Simulation summary

1. Ba2Sr2BiBr5 [Immm]: HSE06 theoretical band gap 1.83 eV
2. RbMoI4 [P21/m]: r²SCAN+rVV10 formation energy -0.75 eV per atom
3. cesium metaphosphate [C2221]: r²SCAN density 3.65 g/cm³, energy above competing phases 22 meV/atom, cohesive energy 4.95 eV/atom
4. lithium nickelate [P21/c]: r²SCAN+rVV10 formation energy -1.59 eV per atom [experiment: LiNiO2 (R-3m): formation enthalpy -593.2 kJ/mol (powder, 298 K, high-temperature oxide melt drop solution calorimetry)]
5. iron(III) antimonate [Pnc2]: r²SCAN+U volume 10.9 Å³ per atom
6. SrPdAs [P63/mmc]: r²SCAN density 6.28 g/cm³, energy above competing phases -50 meV/atom, cohesive energy 4.00 eV/atom, states at Fermi level 0.61 per eV per atom
7. La3MnBi5 [P63/mcm]: PBE theoretical band gap 0.00 eV
8. ordered Gd2Mg0.5Zn0.5 [P4/mmm]: PBE net magnetic moment 5.06 μB per atom
9. Eu2TiWO6 [Fm-3m]: r²SCAN (remark: the magnetic order is undecided) net magnetic moment 1.37 μB per atom
10. double perovskite strontium copper tellurate: r²SCAN+rVV10 density 6.19 g/cm³, energy above competing phases -21 meV/atom, cohesive energy 4.86 eV/atom
11. CsTl4I5 [C2/m]: PBE density 5.48 g/cm³, energy above competing phases 8 meV/atom, cohesive energy 2.38 eV/atom
12. Ba2Mg17 [R-3m]: PET-MAD corrected by r²SCAN heat of fusion per volume of the cold crystal 0.77 kJ/cm³